According to GLLB-SC, AlNO4 (I-4) has a calculated E$_g$ of 9.45 eV.

At the DFT-PBEsol level, CuScOTe (Pmm2) (under biaxial strain of +2% in the (001) plane) shows a calculated E$_g$ of 0.00 eV.

At the PBE+U level, CdCo2O4 (Pmmn) shows a calculated E$_g$ of 1.89 eV.

According to DFT-PBE, Cd5PbTe6 (C2/m) has a calculated E$_g$ of 0.00 eV.

According to HSEsol, BiLi$_3$O$_4$ (Pmn2$_1$) has a calculated E$_g$ of 2.82 eV.

According to HSE06@PBE, Cd2SSe (Pm) has a calculated E$_g$ of 1.62 eV.

At the DFT-PBEsol level, MoReO$_6$ (P4/mmm) (+2% uniaxial strain parallel to [100]) shows a calculated E$_g$ of 0.00 eV.

According to mBJ, MgZnO2 (Cm) (-0.75% biaxial strain in the (001) plane) has a calculated E$_g$ of 3.80 eV. In experiments on MgZnO2 (alloy, P63mc), the band gap is 4.5 eV (film).